Computed values

r²SCAN gives CaSnSiO5 (C2/c) a V/N of 12.2 A^3/atom. As measured, it has a volume of 12.13 Å³/atom (300 K, diffraction).